Al1 Co1 Ir1 Mn1 in P4/nmm, No. 129, under uniaxial strain of +1.6% in the [001] direction by rVV10 => net magnetic moment 1.1 μB per atom
NbWCo6 in P-3m1, on the lattice of NbWIr6 by r2SCAN => net magnetic moment 0.8 μB per atom
MnTeO3 (manganese(II) tellurite) in P2_1/c, No. 14 by PBEsol (remark: not the ground state) => net magnetic moment 1.0 μB per atom
Cl1 Fe3 O8 Pb4 in P4/mmm, No. 123 by HSE06 => net magnetic moment 0.9 μB per atom
Fe1 In1 Rh2 in Pm-3m, No. 221 by LDA => net magnetic moment 1.0 μB per atom
Al1 Co1 Nb1 Ru1 in Pmmm, No. 47 by PBEsol => net magnetic moment 0.2 μB per atom
Cr1 Mn2 Pt1 in Fm-3m, No. 225 by rSCAN (remark: doubtful: the run may have ended in a false, metastable or unconverged electronic or spin state) => net magnetic moment 2.3 μB per atom
Co1 Fe5 Pt6 in Cmmm, No. 65, 7.5 GPa by PBEsol => net magnetic moment 1.5 μB per atom
Hg2 Mn4 Se1 Te5 in Cm, No. 8, in the unit cell of Cd4Hg2SeTe5 by HSE06 => net magnetic moment 1.7 μB per atom
Ca1 Se3 V1 in Pnma, No. 62 by LDA => net magnetic moment 0.2 μB per atom
MnS (manganous sulfide) in R-3m, No. 166 by LDA => net magnetic moment 0.0 μB per atom
Ag1 Fe2 Ga1 Te4 in C2, No. 5 by HSE06 => net magnetic moment 1.0 μB per atom
Ce2 Cu1 Ru1 Si2 in P-4m2, No. 115, -0.75% (001) biaxial strain by r2SCAN => net magnetic moment 0.4 μB per atom
ReCl6 (rhenium(VI) chloride) in P-31m, No. 162 by r2SCAN+rVV10+SOC => net magnetic moment 0.1 μB per atom
La1 Mn7 O12 in Im-3, No. 204, 4 GPa by PBEsol => net magnetic moment 1.3 μB per atom [lab value: La1 Mn7 O12 (C2/m): net moment = 0.2 μB/atom (a remanent moment, at a low temperature, by magnetisation measurements, on a polycrystal)]
β-bismuth iron oxide in Pnma, No. 62, 4 GPa by PBEsol (remark: not the ground state) => net magnetic moment 0.6 μB per atom [lab value: BiFeO3 (perovskite): saturation moment per atom = 0.01 μB (in a saturating field, 5 K, weak ferromagnetism of canted antiferromagnet, epitaxial film, SQUID magnetometry)]
B2 RhMn by TM => net magnetic moment 2.0 μB per atom
CdI2-type iron dibromide, ↑↑↓ by rVV10+SOC => net magnetic moment 0.4 μB per atom [lab value: FeBr2 (P-3m1): saturation moment per atom = 1.416 μB (in a saturating field, 4.2 K, magnetization above the metamagnetic transition at 3.15 T)]
CmPd3 in Pm-3m by rMS-RPBEl => net magnetic moment 0.0 μB per atom
NaMnO2 (sodium manganese(III) oxide) in P2/c, No. 13, under uniaxial strain of +1.5% in the [001] direction by AM05 => net magnetic moment 0.0 μB per atom
Cr2 S8 Sr3 in R-3m, No. 166 by PBEsol => net magnetic moment 0.2 μB per atom
Re1 S7 Te1 W3 in P3m1, No. 156 by HSE06+D3(BJ) => net magnetic moment 0.1 μB per atom
Ni4 Pd1 Sr1 in P-6m2, No. 187 by r2SCAN => net magnetic moment 0.4 μB per atom
Ca1 Co1 F6 in R-3m, No. 166 by PBEsol => net magnetic moment 0.1 μB per atom
Ag3 Rh3 Ru2 in Pmm2, No. 25 by PBEsol => net magnetic moment 0.1 μB per atom
Cr1 P1 Te3 in C2/m, No. 12, +2% (001) biaxial strain by HSE06 => net magnetic moment 0.6 μB per atom
Ga6 Mo1 Nb1 in P4/mmm, No. 123 by HSE06 => net magnetic moment 0.1 μB per atom
Fe3 Sn3 V2 in Pmmm, No. 47, in the unit cell of Mn2Fe3Sn3 by r2SCAN => net magnetic moment 1.0 μB per atom
Co2 Mn1 Pt8 in C2/m, No. 12 by vdW-DF-cx => net magnetic moment 0.8 μB per atom
D022 Mn3Ga in I4/mmm, No. 139 by r2SCAN (remark: not the ground state) => net magnetic moment 1.5 μB per atom [lab value: saturation moment per atom = 0.26 μB (D022)]
Re1 S4 Ti1 in P-3m1, No. 164, 2 GPa by HSE06 => net magnetic moment 0.1 μB per atom
Ag1 Co7 Ta4 in R-3m, No. 166, under uniaxial strain of -1% in the [1-100] direction by HSE06 => net magnetic moment 1.3 μB per atom